hybrid DFT (HSE06) predicts that ZnSc2SnO6 (R3) has a calculated smallest direct gap of 4.790 eV and a hole mass (harmonic mean over directions) of 1.938 m_e.
HSE12s predicts that Cs5CuAs2 (R-3m) has a calculated smallest direct gap of 1.867 eV.
SCAN gives Zn2PbCs2S4 (C2/m) (-0.8% biaxial strain in the (001) plane) a calculated smallest direct gap of 2.129 eV.
hybrid DFT (HSE06) gives SnSe2 (Pa-3) (remark: doubtful) a calculated smallest direct gap of 0.436 eV. As measured, SnSe2 (P-3m1) has a smallest direct gap of 1.62 eV (optical measurement).
DFT (r2SCAN) gives Al3InP3As (P3m1) a calculated smallest direct gap of 2.063 eV.
DFT (r2SCAN) gives Na2ThSb2 (P-3m1) (+0.75% shear strain between [1-100] and [11-20]) (remark: doubtful: the k-points may have missed a band edge, or a crossing of bands) a calculated smallest direct gap of 1.472 eV.
hybrid DFT (HSE06) gives MoMg2O5 (Cmcm) (at 10 GPa) a calculated smallest direct gap of 3.475 eV.
MS-B86bl predicts that C11H13ClN2O (P-1) (+1% uniaxial strain along [100]) has a calculated smallest direct gap of 3.451 eV.
PBEsol+D3(BJ) predicts that C10H6Tl2F4N4 (C2/m) (at 1 GPa) has a calculated smallest direct gap of 1.723 eV.
MN12-SX predicts that SrAg2S2 (I41/amd) has a calculated smallest direct gap of 3.161 eV.
r2SCAN+D3(BJ) predicts that Sc4SSeTe4 (Cm) has a calculated smallest direct gap of 0.890 eV.
r2SCAN+D3(BJ) gives C6H10O6 (C2) a calculated smallest direct gap of 4.765 eV.
hybrid DFT (HSE06) predicts that Mg2Hg6S5Se3 (P3m1) has a calculated smallest direct gap of 0.413 eV.
GFN1-xTB (tight binding) predicts that 33R-SiC has a calculated smallest direct gap of 3.038 eV. When SiC (cubic, F-43m) is measured, the smallest direct gap is 6.0 eV (300 K).
hybrid DFT (HSE06) predicts that Al2Ga3P4Sb (Cm) has a calculated smallest direct gap of 1.615 eV.
DFT (r2SCAN) predicts that Al2Y2Sc3N7 (R3m) has a calculated smallest direct gap of 1.361 eV.
rVV10 gives W2Se3Te (R3m) a calculated smallest direct gap of 1.032 eV.
HSEsol predicts that Hg2Be2SeTe3 (P3m1) (+1.6% biaxial strain in the (10-10) plane) has a calculated smallest direct gap of 0.170 eV.
rev-vdW-DF2 gives ScBr2I (C2/m) a calculated smallest direct gap of 2.495 eV.
DD-r2SCANH predicts that beta-Ge3N4 has a calculated smallest direct gap of 4.385 eV.
HISS gives C3S8 (P-1) a calculated smallest direct gap of 3.026 eV.
HSE06+D3(BJ) gives SnWS2Se2 (R3m) (at 3 GPa) (remark: doubtful) a calculated smallest direct gap of 1.677 eV.
LDA (VWN) predicts that AgAlGeSe4 (I-4) has a calculated smallest direct gap of 1.226 eV.
MS1 gives TiHf2SiO8 (P2/m) a calculated smallest direct gap of 2.692 eV.